DFT results

Calculations on In₃PAs₂ in I-4m2, no. 119 with r2SCAN yield a V/N of 27.6 Å³/atom.
With PBEsol, we obtain for CsMg₄P₃ in P4/mmm, no. 123 a V/N of 24.6 Å³/atom.
With PBEsol, we obtain for ruthenium dinitride in Pnnm, no. 58 (uniaxial [001] strain of +3%) a V/N of 8.9 Å³/atom.
Calculations on NbPd2 in Immm (-2% biaxial strain in the (100) plane) with PBEsol yield a V/N of 15.0 Å³/atom.
With optPBE-vdW, we obtain for YPt₆Sb in P4/mmm, no. 123 a V/N of 17.5 Å³/atom.
With PBEsol, we obtain for MgZn3Zr4Rh4 in I4mm (-2.4% uniaxial strain along [001]) a V/N of 16.2 Å³/atom.
With PET-MAD-S 1.6 (machine-learned potential), we obtain for CaMgGa₃ in I-4m2, no. 119 a V/N of 20.6 Å³/atom.
Calculations on rhombohedral barium titanium oxide in R3m, no. 160 (at 16 GPa) with PET-OMAD-S (machine-learned potential) yield a V/N of 11.6 Å³/atom. Experiment gives BaTiO3 (R3m) at ambient pressure a volume of 12.83 Å³/atom (diffraction).
With PET-OMat-S (machine-learned potential), we obtain for HfTiTe4 in Imm2 a V/N of 30.6 Å³/atom.
With Tersoff (force field), we obtain for ordered Ge₀.₆₂₅Si₀.₃₇₅ in Pm, no. 6 a V/N of 21.6 Å³/atom.
Calculations on TaPt₆Al in P4/mmm, no. 123 with HSE06 yield a V/N of 15.1 Å³/atom.
Calculations on spinel dimagnesium silicate (uniaxial [111] strain of +1.5%) with LDA yield a V/N of 9.2 Å³/atom. As measured, unstrained Mg2SiO4 (Fd-3m) has a volume of 9.36 Å³/atom (diffraction).
With rigid-ion Morse (force field), we obtain for BaMg₂O₃ in Immm, no. 71 a V/N of 13.3 Å³/atom.
Calculations on Ag₂HgGeS₂Se₂ in Fmm2, no. 42 with AM05 yield a V/N of 24.4 Å³/atom.
With HSE06, we obtain for TiAl₅ in Amm2, no. 38 a V/N of 16.1 Å³/atom.
Calculations on AlN in F-43m (+1.5% uniaxial strain along [111]) with PET-OMat-S (machine-learned potential) yield a V/N of 10.8 Å³/atom. Experimentally, unstrained AlN (P63mc) has a volume of 10.43 Å³/atom (diffraction).